Calculated properties

PBEsol run on CdSnZn2Te4 (I-4), under uniaxial strain of -1.5% in the [001] direction finished: energy relative to the unstrained cell = 0.364 meV/atom, uniaxial stress, positive in tension = -0.230 GPa
PET-OMAD-S (machine-learned potential) run on Ir3PtAl4 (P4/mmm) (remark: without LO-TO splitting) finished: highest zone-center phonon = 409 cm⁻¹
HSE06 run on Ti3Fe2Zn (P4/mmm) finished: volume = 13.5 Å³ per atom
MACE-MPA-0 (machine-learned potential) run on ErMn2Si2 (I4/mmm) finished: volume = 15.6 Å³ per atom
r2SCAN run on ZrVAl2 (P4/mmm) finished: resistivity from phonons at 300 K (in the basal plane) = 19.53 μΩ cm, resistivity from phonons at 300 K (along c) = 24.48 μΩ cm, electron-phonon coupling constant λ = 0.441, electrons' mean free path at 300 K = 6.789 nm
HSE06 run on MnCuGa (P63/mmc) (remark: doubtful) finished: volume = 14.6 Å³ per atom
r2SCAN run on ordered Ba0.5Ca0.5 (Pmmn) (remark: doubtful) finished: electron-phonon coupling constant λ = 0.333, electrons' mean free path at 300 K = 4.632 nm
LDA run on In4AlPAs4 (Imm2), under uniaxial strain of +3% in the [100] direction finished: volume = 26.2 Å³ per atom
LDA run on BaHgSn (P-6m2) finished: density of states within about 0.2 eV of the Fermi level = 0.479 states/eV per atom, mean Fermi velocity = 2.895 10⁵ m/s
r2SCAN run on Sn2HfGeN4 (Cm), uniaxial [010] strain of +3%, laterally clamped finished: mean distance to the nearest neighbour = 1.984 Å, shortest distance from Ge to its first shell of neighbours = 1.832 Å, longest distance from Ge to its first shell of neighbours = 1.915 Å
AM05 run on half-Heusler lithium zinc phosphide (remark: without LO-TO splitting) finished: highest zone-center phonon = 389 cm⁻¹; vs measured: highest zone-centre phonon 363 cm⁻¹ (Raman scattering)
HSE12s run on Al5PAs2Sb2 (Imm2) finished: calculated band gap = 1.57 eV
PBEsol run on SnGe2S6 (Fdd2) finished: lowest optical phonon at the zone centre (negative if imaginary) = 32.19 cm⁻¹, mean electronic relative permittivity = 4.817, long-wavelength refractive index (mean over directions) = 2.195
vdW-DF-cx run on Be2ZnCdTe4 (Pm) finished: calculated band gap = 1.70 eV
PBEsol run on K2Li4BiSb (Pmm2) finished: volume = 27.6 Å³ per atom
HSE12s run on NiCuAl2 (Fm-3m) finished: elastic constant C44 = 114.6 GPa, Poisson's ratio (Hill average) = 0.295, longitudinal speed of sound in a polycrystal = 6.364 km/s, transverse speed of sound in a polycrystal = 3.434 km/s, elastic Debye temperature = 493.6 K
HSE06 run on Sn3Si7 (R3m), on the lattice of Ge3Si7 finished: density of states within about 0.2 eV of the Fermi level = 0.053 states/eV per atom
r2SCAN run on AlAsO4 (I41/amd) finished: lowest optical phonon at the zone centre (negative if imaginary) = -185.4 cm⁻¹, mean electronic relative permittivity = 3.472, long-wavelength refractive index (mean over directions) = 1.863, birefringence (extraordinary less ordinary index) = 0.171; vs measured: AlAsO4 (trigonal, P3121): refractive index 1.596 (at 589.6 nm)
LDA run on MgMoSe4 (C2/c), -1.5% biaxial strain in the (010) plane finished: density of states within about 0.4 eV of the Fermi level = 0.369 states/eV per atom, energy relative to the unstrained cell = 2.866 meV/atom, mean in-plane stress, positive in tension = -1.266 GPa
PBEsol run on Hf2Pt2GeSn (R3m) finished: electron effective mass = 0.85 electron masses
PBEsol run on CaVO2 (R-3m) (remark: not the ground state) finished: density of states within about 0.2 eV of the Fermi level = 0.793 states/eV per atom, mean Fermi velocity = 1.263 10⁵ m/s, spin polarisation near the Fermi level = 77.82 %, largest spin moment on one atom = 2.040 μB
PBEsol run on CsKPtC2 (P3m1) finished: calculated band gap = 1.14 eV
rev-vdW-DF2 run on MoWReS5Te (Cm) (remark: doubtful: it includes the strain energy of another functional's geometry) finished: formation energy = -0.68 eV per atom
PBEsol+SOC run on MoVS2Se2 (P3m1), at 1 GPa finished: calculated band gap = 0.00 eV
HSE06+D3(BJ) run on Hf3ZrSe6Te2 (P2/m) finished: density of states within about 0.4 eV of the Fermi level = 0.115 states/eV per atom
PBEsol run on Sr2Ir3Cu (R-3m) finished: volume = 18.3 Å³ per atom
LDA run on half-Heusler lithium zinc arsenide (F-43m) finished: volume = 16.3 Å³ per atom
r2SCAN run on Co2NiIn3 (P4/mmm) finished: volume = 15.1 Å³ per atom
PBEsol run on TiNb4 (R-3m) finished: lowest optical phonon at the zone centre (negative if imaginary) = 130.8 cm⁻¹
r2SCAN+D3(BJ) run on TiSnS4 (P-3m1), under biaxial strain of +2.25% in the (0001) plane finished: lattice constant a = 3.624 Å, lattice constant c = 11.46 Å, density = 3.755 g/cm³, mean distance to the nearest neighbour = 2.515 Å, shortest distance from S to its first shell of neighbours = 2.470 Å, longest distance from S to its first shell of neighbours = 2.559 Å
PBEsol run on ZnSe (zinc selenide), under uniaxial strain of -3% in the [001] direction finished: energy relative to the unstrained cell = 3.001 meV/atom, uniaxial stress, positive in tension = -1.382 GPa
r2SCAN+D3(BJ) run on ordered HgTe0.25Se0.75 (Pm) finished: density = 8.324 g/cm³, mean distance to the nearest neighbour = 2.607 Å, lattice constant a = 6.281 Å, lattice constant b = 4.264 Å, lattice constant c = 8.692 Å, β of the conventional cell = 90.27 °